DFT results

We ran r²SCAN+D3(BJ) on tetragonal Nb$_{3}$Au$_{2}$ [I4/mmm] (+3% axial strain in the [100] direction) and found that its mean atomic volume is 17.5 A^3/atom. As measured, unstrained Nb3Au2 (I4/mmm) has a volume of 17.34 Å³/atom (diffraction).
We ran MACE-MPA-0 (machine-learned potential) on trigonal NaBaLaI$_{6}$ [P3] and found that its mean atomic volume is 39.0 A^3/atom.
We ran PET-OMat-S+D3(BJ) (machine-learned potential) on orthorhombic ordered AlP$_{0.5}$Sb$_{0.5}$ [Pmc2$_{1}$] (biaxially strained by +1% in the (001) plane) and found that its mean atomic volume is 24.6 A^3/atom.
We ran SevenNet-l3i5 (machine-learned potential) on MgCu2Zn3 [Cmmm] and found that its mean atomic volume is 15.4 A^3/atom.